Calculated properties

When tetragonal TaGeP [P4/nmm] is calculated with r2SCAN meta-GGA (remark: without LO-TO splitting), the highest zone-center phonon is 360 cm⁻¹.
When orthorhombic MgHg₄STe₄ [Imm2] (uniaxial strain ∥ [001]: -3%, transverse dimensions constant) is calculated with GGA-PBEsol (remark: without LO-TO splitting), the highest zone-center phonon is 341 cm⁻¹.
In experiments on Pb3O4 (minium, P42/mbc), the highest zone-centre phonon is 548 cm⁻¹ (powder, 295 K, micro-Raman). We ran SevenNet-0 (machine-learned potential) on orthorhombic Pb₃O₄ [Pbam] (remark: without LO-TO splitting) and found that its highest zone-center phonon is 514 cm⁻¹.
When hexagonal Pd₆Ge₂S [P6̄2m] is calculated with MACE-MPA-0 (machine-learned potential) (remark: doubtful: it relaxed to a cell whose proportions differ from the given one's by over 8%; without LO-TO splitting), the highest zone-center phonon is 208 cm⁻¹.
Measurements on unstrained CdO (rocksalt, Fm-3m) find a highest zone-centre phonon of 262 cm⁻¹ (infrared measurements). We ran r2SCAN meta-GGA on CdO [Fm-3m] (-1.2% biaxial strain in the (001) plane) (remark: without LO-TO splitting) and found that its highest zone-center phonon is 296 cm⁻¹.
When rhombohedral AgRhS₂ [R3̄m] is calculated with PET-OMat-S (machine-learned potential) (remark: without LO-TO splitting), the highest zone-center phonon is 381 cm⁻¹.
When RhPtNiAl3 [P3m1] is calculated with GGA-PBEsol (remark: without LO-TO splitting), the highest zone-center phonon is 327 cm⁻¹.
We ran r2SCAN meta-GGA on tetragonal Ga₂AlN₃ [I4̄m2] (at a pressure of 7.5 GPa) (remark: without LO-TO splitting) and found that its highest zone-center phonon is 785 cm⁻¹.
We ran CHGNet 0.3.0 (machine-learned potential) on Cs2MoOI5 [I4mm] (remark: not the ground state; without LO-TO splitting) and found that its highest zone-center phonon is 921 cm⁻¹.
When trigonal Be₃SnS₂Te₂ [P3m1] (at a pressure of 6 GPa) is calculated with GGA-PBEsol (remark: without LO-TO splitting), the highest zone-center phonon is 703 cm⁻¹.
We ran HSE06 hybrid DFT on rhombohedral NiCu₂In₄ [R3̄m] (+3% (0001) biaxial strain) (remark: without LO-TO splitting) and found that its highest zone-center phonon is 235 cm⁻¹.
When trigonal HfNb₂TaN₄ [P3m1] is calculated with GGA-PBEsol (remark: without LO-TO splitting), the highest zone-center phonon is 662 cm⁻¹.
We ran GGA-PBEsol on cubic Ge₅SiN₈ [F4̄3m] (+1.5% (111) biaxial strain) (remark: without LO-TO splitting) and found that its highest zone-center phonon is 823 cm⁻¹.
When cubic BaSrAgBi [F4̄3m] (+4.5% (111) biaxial strain) is calculated with HSE06 hybrid DFT (remark: without LO-TO splitting), the highest zone-center phonon is 100 cm⁻¹.
When tetragonal Sr₃AsFBr₂ [P4/mmm] is calculated with HSE06 hybrid DFT (remark: without LO-TO splitting), the highest zone-center phonon is 193 cm⁻¹.
When hexagonal TiSe₂ [P6₃mc] (+1.6% (0001) biaxial strain) is calculated with optB88-vdW (remark: without LO-TO splitting), the highest zone-center phonon is 288 cm⁻¹.
We ran rVV10 on monoclinic In₂PbGeTe₂ [Cm] (remark: without LO-TO splitting) and found that its highest zone-center phonon is 203 cm⁻¹.
When unstrained Si3N4 (P63/m) is measured, the highest zone-centre phonon is 1047 cm⁻¹ (Raman). When gamma-Si₃N₄ (+2.4% [001] uniaxial strain) is calculated with GGA-PBEsol (remark: without LO-TO splitting), the highest zone-center phonon is 940 cm⁻¹.
We ran GGA-PBEsol on rhombohedral Pb₃MgPtTe₅ [R3m] (remark: without LO-TO splitting) and found that its highest zone-center phonon is 209 cm⁻¹.
When MgZnS2 [I-42d] (+2% uniaxial strain along [110]) is calculated with PET-OMat-S (machine-learned potential) (remark: without LO-TO splitting), the highest zone-center phonon is 332 cm⁻¹.
We ran r2SCAN meta-GGA on InB3N4 [P-43m] (at 3 GPa) (remark: without LO-TO splitting) and found that its highest zone-center phonon is 1027 cm⁻¹.
We ran HSE06 hybrid DFT on NaAg4Cl5 [I4/mmm] (+0.75% uniaxial strain along [001]) (remark: without LO-TO splitting) and found that its highest zone-center phonon is 186 cm⁻¹.
We ran GGA-PBEsol on tetragonal Ba₂CaLaSb₂ [P4̄m2] (remark: without LO-TO splitting) and found that its highest zone-center phonon is 165 cm⁻¹.
We ran GGA-PBEsol on triclinic Ba₃SrN₄I₂ [P1] (remark: without LO-TO splitting) and found that its highest zone-center phonon is 1298 cm⁻¹.
We ran r2SCAN meta-GGA on tetragonal K₂SrSnTe₄ [I4̄2m] (+1.5% [100] uniaxial strain) (remark: without LO-TO splitting) and found that its highest zone-center phonon is 179 cm⁻¹.
When triclinic CuInSnTe₃Se [P1] is calculated with r2SCAN meta-GGA (remark: without LO-TO splitting), the highest zone-center phonon is 203 cm⁻¹.
When monoclinic Ga₃SnCN₃ [Pm] is calculated with PET-OMat-S (machine-learned potential) (remark: without LO-TO splitting), the highest zone-center phonon is 703 cm⁻¹.
When orthorhombic PbCd₂S₂Se [Cmc2₁] is calculated with DFT-LDA (remark: without LO-TO splitting), the highest zone-center phonon is 295 cm⁻¹.
We ran PET-OMAD-S (machine-learned potential) on rhombohedral Ba₂IrCu [R3m] (+1.5% (0001) biaxial strain, out-of-plane dimension fixed) (remark: without LO-TO splitting) and found that its highest zone-center phonon is 175 cm⁻¹.
We ran PET-OMAD-S (machine-learned potential) on orthorhombic CaPbTi₂O₆ [Amm2] (remark: without LO-TO splitting) and found that its highest zone-center phonon is 792 cm⁻¹.
We ran GGA-PBEsol on tetragonal ScTi₅W₂Zn₄ [I4/mmm] (remark: without LO-TO splitting) and found that its highest zone-center phonon is 277 cm⁻¹.
Measurements on unstrained MgTiO3 (R-3) find a highest zone-centre phonon of 714 cm⁻¹ (powder, 293 K, Raman spectroscopy). When lithium niobate-type MgTiO₃ (+2% [112̄0] uniaxial strain) is calculated with GGA-PBEsol (remark: without LO-TO splitting), the highest zone-center phonon is 775 cm⁻¹.